DFT results

B2NAs [R3m] | GFN1-xTB (tight binding) | cell volume per atom 9.7 A^3/atom
HInO2 [Pmn21] | MACE-MPA-0 (machine-learned potential) | cell volume per atom 10.4 A^3/atom; vs experimental value: volume = 9.80 Å³/atom (diffraction)
VRh2Sn [I4/mmm] | PET-OMat-S (machine-learned potential) | cell volume per atom 15.4 A^3/atom; vs experimental value: volume = 15.04 Å³/atom (diffraction)
hcp Ag | SCC-DFTB (tight binding) | cell volume per atom 19.3 A^3/atom; vs experimental value: volume = 17.81 Å³/atom (diffraction)
NaCaLaI6 [P312] | PET-OMat-S+D3(BJ) (machine-learned potential) | cell volume per atom 40.7 A^3/atom
ordered PbTe0.25S0.75 [Pm-3m] | PBE | cell volume per atom 29.3 A^3/atom
Ca2Ni5Zn5 [P-3m1] | MACE-MPA-0 (machine-learned potential) | cell volume per atom 15.4 A^3/atom
In2GaN2As [P3m1] | PBEsol | cell volume per atom 17.5 A^3/atom